DFT results

* L12 ScIn3, uniaxially strained by -3.6% along [111], zero transverse strain: PET-OMat-S (machine-learned potential) energy relative to the unstrained cell 8.539 meV/atom, uniaxial stress, positive in tension -3.449 GPa
* ScMoGa2 (Pmm2, #25), (001) biaxial strain, ε_∥ = +2%, ε_⊥ = 0: PET-OMat-S (machine-learned potential) energy relative to the unstrained cell 11.70 meV/atom, mean in-plane stress, positive in tension 5.064 GPa
* TiSi3O8 (C2/m, #12), biaxially strained by +1.5% in the (010) plane: PBE mean electron effective mass 2.50 m_e
* LaYO3 (P3m1), -1% biaxial strain in the (10-10) plane: PBEsol volume 14.5 Å³/atom
* V2Hf2S7Se (P3m1, #156): PBEsol net magnetic moment 0.17 μB/atom
* cubic InP (F-43m, #216): PBEsol mean electron effective mass 0.04 m_e; vs lab value: electron mass = 0.077 m_e (zincblende, 300 K)
* In3PAsSb (Cm, #8): optB88-vdW volume 31.0 Å³/atom
* CsRbCd2F6 (Fm-3m), +2% uniaxial strain along [111]: WC mean electron effective mass 0.41 m_e
* Sr2InVO6 (P4/mmm, #123): r2SCAN lattice constant a 4.014 Å, lattice constant c 7.989 Å, density 5.638 g/cm³, mean distance to the nearest neighbour 2.100 Å
* CoNiPCl (P3m1): LDA net magnetic moment 0.48 μB/atom
* WMoS3Se (Cm, #8), biaxially strained by +1.5% in the (100) plane: HSE06@PBE calculated smallest direct gap 1.714 eV
* HfGeSiO6 (P2, #3): r2SCAN volume 17.9 Å³/atom
* La3Sc2N5 (C2/m, #12), at a pressure of 6 GPa: LDA calculated band gap 0.00 eV
* paraelectric LiTaO3: PBE hole mass (harmonic mean over directions) 1.777 m_e
* Ti4TaNb2Al9 (Pmmm, #47): LDA lattice constant a 5.553 Å, lattice constant b 5.556 Å, lattice constant c 8.077 Å, density 5.338 g/cm³, mean distance to the nearest neighbour 2.774 Å, shortest distance from Ti to its first shell of neighbours 2.777 Å
* TiAl (P-6m2, #187): rSCAN density of states within about 0.2 eV of the Fermi level 1.167 states/eV per atom, mean Fermi velocity 3.105 10⁵ m/s
* FePt2Ni9 (P4/mmm, #123): PBEsol lattice constant a 3.566 Å, lattice constant c 10.67 Å, density 11.92 g/cm³, mean distance to the nearest neighbour 2.486 Å, shortest distance from Pt to its first shell of neighbours 2.522 Å, longest distance from Pt to its first shell of neighbours 2.571 Å
* AuCuPtSn (F-43m): PBE density of states within about 0.2 eV of the Fermi level 0.409 states/eV per atom, mean Fermi velocity 8.656 10⁵ m/s
* alpha-quartz SiO2: rVV10 formation energy -2.90 eV/atom; vs lab value: formation enthalpy = -910.94 kJ/mol (alpha quartz)
* Y3GaO6 (Cmc21, #36), +1% strain applied along the [001] axis: PBEsol lattice constant a 8.769 Å, lattice constant b 11.00 Å, lattice constant c 5.433 Å, density 5.482 g/cm³, mean distance to the nearest neighbour 2.033 Å, shortest distance from Ga to its first shell of neighbours 1.844 Å; vs lab value: Y3GaO6 (Cmc21): a = 8.843, b = 11.098, c = 5.398 Å (powder, 295 K, X-ray diffraction, on the paper's own axes)
* SiGe (Ama2, #40), -0.8% strain applied along the [100] axis: GFN1-xTB (tight binding) energy relative to the unstrained cell 0.527 meV/atom, uniaxial stress, positive in tension -0.904 GPa
* cubic double perovskite Cs2AgInBr6: PBE volume 35.6 Å³/atom
* InGaNSb (R3m), +2% biaxial strain in the (0001) plane: PBEsol lattice constant a 3.949 Å, lattice constant c 19.48 Å, density 6.066 g/cm³, mean distance to the nearest neighbour 2.194 Å, shortest distance from N to its first shell of neighbours 1.932 Å, longest distance from N to its first shell of neighbours 1.932 Å
* LaYAl2O6 (Fm-3m, #225): PBE hole mass (harmonic mean over directions) 0.783 m_e
* Ga2YBN4 (Cm, #8): HSEsol calculated smallest direct gap 2.659 eV
* WMoRuO9 (P4mm, #99): r²SCAN+rVV10 density of states within about 0.4 eV of the Fermi level 0.286 states/eV per atom
* MnSiCl6 (R3): rev-vdW-DF2 volume 22.7 Å³/atom
* PbBe4SSe4 (Imm2), on the lattice of CdBe4SSe4: r²SCANh calculated smallest direct gap 1.949 eV
* LiRu6P4 (P-6m2, #187): SevenNet-0 (machine-learned potential) (remark: doubtful: it relaxed to a cell whose proportions differ from the given one's by over 8%) formation energy -0.59 eV/atom
* InGaSSe (P-6m2): r²SCAN+rVV10 formation energy -0.68 eV/atom
* SnSi2Ge3 (I-4m2, #119): GFN1-xTB (tight binding) (remark: without LO-TO splitting) highest zone-center phonon frequency 341 cm-1
* Ga2AlBN4 (Pm, #6), with the lattice vectors of In2AlBN4: r2SCAN mean distance to the nearest neighbour 1.839 Å, mean distance from the Ga site to its 4 nearest neighbours 2.048 Å